Simulation summary

When SbVO4 [I4_1md, No. 109] is calculated with HSE06 (remark: doubtful), the calculated largest spacing between adjacent energy levels near the Fermi level is 1.700 eV. In the lab, undoped ScNbO4 (monoclinic wolframite-type, P2/c) shows a band gap of 4.8 eV (powder, UV-vis diffuse reflectance). We ran PBEsol+U on the point defect Fe_Nb in monoclinic wolframite scandium niobate (1 out of 4) and found that its calculated largest spacing between adjacent energy levels near the Fermi level is 1.364 eV and its calculated occupied-unoccupied gap is 1.364 eV.